DFT results

Experiment gives Na4TeO5 (P-1) at ambient pressure a volume of 11.88 Å³/atom (diffraction). When Na4TeO5 (P-1) (at 4 GPa) is calculated with DFT (PBE), the atomic volume is 12.1 Å³/atom.